Computed values

formula & symmetry & case & lab value & method & remark & result \\
\hline
cubic Cu4SnN4 & P-43m, cubic & - & - & PET-OMat-S (machine-learned potential) & - & formation energy 0.70 eV/atom \\
tetragonal La2TiVO6 & P4/mmm, tetragonal & - & - & MACE-MPA-0 (machine-learned potential) & - & lowest optical phonon at the zone centre (negative if imaginary) -74.93 cm⁻¹ \\
tetragonal sulfur dioxide & P41212, tetragonal & - & SO2 (phase not stated): density = 1.928 g/cm³ (82 K) & PBE & - & density 1.473 g/cm³; mean distance to the nearest neighbour 1.454 Å; lattice constant a 6.159 Å; mean distance from the S site to its 2 nearest neighbours 1.454 Å \\
Na2SeO & P-6m2 & - & - & GW (G0W0 from PBE) & - & theoretical band gap 1.46 eV \\
trigonal ZrTiS2Se2 & P3m1, trigonal & biaxial ε_∥ = -1%, (0001) plane & - & PBE+D3(BJ) & - & lattice constant a 3.527 Å; lattice constant c 11.60 Å; density 4.799 g/cm³; mean distance to the nearest neighbour 2.520 Å; shortest distance from Zr to its first shell of neighbours 2.520 Å; longest distance from Zr to its first shell of neighbours 2.661 Å \\
orthorhombic TiTaNbAl9 & Fmm2, orthorhombic & [001], [010] shear strain component = +1.5% & - & r2SCAN & - & density of states within about 0.4 eV of the Fermi level 0.252 states/eV per atom; energy relative to the unstrained cell 1.241 meV/atom; shear stress 1.698 GPa \\
tetragonal CuIn3As2Se2 & P-4m2, tetragonal & +1.5% uniaxial deformation along [110] & - & PBEsol & doubtful & mean transverse strain -0.613 % \\
tetragonal La2Ag2Mn3O10 & I4/mmm, tetragonal & - & - & PBE+U & - & volume 12.2 Å³/atom \\
trigonal Cd4SSeTe2 & P3m1, trigonal & P3m1-type order, 20% pairs of dissimilar atoms & - & HSE06 & - & theoretical band gap 0.92 eV \\
orthorhombic VTiGe2 & Immm, orthorhombic & - & - & r2SCAN & doubtful: it includes the strain energy of another functional's geometry & formation energy -0.29 eV/atom \\
orthorhombic Mn3Fe3Ga2 & Amm2, orthorhombic & biaxial ε_∥ = -1.5%, (010) plane & - & SevenNet-0 (machine-learned potential) & - & energy relative to the unstrained cell 2.862 meV/atom; mean in-plane stress, positive in tension -2.410 GPa \\
monoclinic In2Ga3As5 & C2, monoclinic & - & Ga0.6In0.4As (alloy, F-43m): band gap = 0.9 eV (polycrystal, direct, n-type, extrapolated to 0 K, optical absorption) & HSE06@PBE & - & theoretical smallest direct gap 0.768 eV \\
rhombohedral InBSb2 & R3m, rhombohedral & - & - & r²SCAN+D4 & - & density of states within about 0.2 eV of the Fermi level 0.154 states/eV per atom \\
rhombohedral BaMgSe2 & R-3m, rhombohedral & - & - & PBE & - & lattice constant a 4.313 Å; lattice constant c 21.15 Å; density 4.671 g/cm³; mean distance to the nearest neighbour 2.968 Å; shortest distance from Ba to its first shell of neighbours 3.252 Å; longest distance from Ba to its first shell of neighbours 3.252 Å \\
trigonal silicon carbide & P3m1, trigonal & [0001], [1-100] shear strain component = +3.38% & - & PBEsol & - & energy relative to the unstrained cell 5.921 meV/atom; shear stress 5.443 GPa \\
tetragonal RuNiCuAl & P4mm, tetragonal & -2% uniaxial deformation along [001] & - & SevenNet-0 (machine-learned potential) & doubtful: it relaxed to a cell whose proportions differ from the given one's by over 8% & volume 12.5 Å³/atom \\
orthorhombic BAlAsSb & Pmm2, orthorhombic & - & - & PBEsol+D3(BJ) & - & volume 20.1 Å³/atom \\
monoclinic W3MoS5Se3 & Pm, monoclinic & - & - & LDA & doubtful: it includes the strain energy of another functional's geometry & formation energy -0.92 eV/atom \\
tetragonal HfZr3O8 & I-42m, tetragonal & +1.5% [110] uniaxial strain, lateral dimensions fixed & - & PET-OMat-S (machine-learned potential) & - & energy relative to the unstrained cell 2.638 meV/atom; uniaxial stress, positive in tension 4.909 GPa \\
Li3Mg3Ag2 & Amm2 & -1% biaxial strain in the (001) plane & - & PBEsol & - & volume 17.8 Å³/atom \\
SnGe8Si & Cm & - & - & SevenNet-0 (machine-learned potential) & - & volume 24.5 Å³/atom \\
tetragonal iron(II) fluoride & P42/mnm, tetragonal & -2% uniaxial deformation along [110] & unstrained FeF2 (P42/mnm): a = 4.697, c = 3.309 Å (diffraction); unstrained FeF2 (rutile, P42/mnm): density = 4.28 g/cm³ & PBEsol & not the ground state & lattice constant a 4.937 Å; lattice constant c 2.879 Å; density 4.442 g/cm³; mean distance to the nearest neighbour 2.004 Å; shortest distance from Fe to its first shell of neighbours 1.991 Å; longest distance from Fe to its first shell of neighbours 2.079 Å \\
trigonal La2YAlO6 & P3m1, trigonal & - & - & AM05 & - & electron effective mass 0.64 m_e \\
trigonal HfNbAlC & P-3m1, trigonal & P-3m1-type order, 0% pairs of dissimilar atoms & - & AM05 & - & theoretical band gap 0.00 eV \\